Al2GeTe2 in P3m1, neutral Te vacancy, Te-rich / r2SCAN+rVV10 / defect formation enthalpy ΔHf 3.07 eV
monoclinic CeS2 (cerium disulfide) in P2_1/c, #14 / r²SCAN / V/N 22.5 Å3/atom; vs lab value: CeS2 (Pnma): volume = 22.42 Å³/atom (diffraction)
majindeite (Mg2Mo3O8) / r²SCAN / total magnetic moment per atom 0.00 μB/atom
hexagonal Ta2GaN in P6_3/mmc, #194 / r²SCAN / V/N 13.6 Å3/atom
hexagonal Fe7Al3B8 in P6/mmm, #191 / r²SCAN / V/N 8.6 Å3/atom
KCu6O8 in P42/nmc / r²SCAN / bulk modulus 19 GPa
hexagonal Mg2Ni3Pt in P6_3/mmc, #194 / r²SCAN / mean E_vac for a set of vacancies 1.49 eV
monoclinic HfTaO3N in P2_1, #4 / r²SCAN / formation enthalpy -2.94 eV per atom
tetragonal MgSe (magnesium selenide) in I4/m, #87, NM calculation / r2SCAN+rVV10 / V/N 21.1 Å3/atom
rhombohedral Yb6Mg2Sb2Te5 in R-3m, #166 / r2SCAN+rVV10 / total magnetic moment per atom 0.00 μB/atom
monoclinic NiV2O6 (nickel metavanadate) in C2/m, #12 / r2SCAN+U / formation enthalpy -2.09 eV per atom
orthorhombic HfSn3O8 in Pmmm, #47 / r²SCAN / formation enthalpy -2.34 eV per atom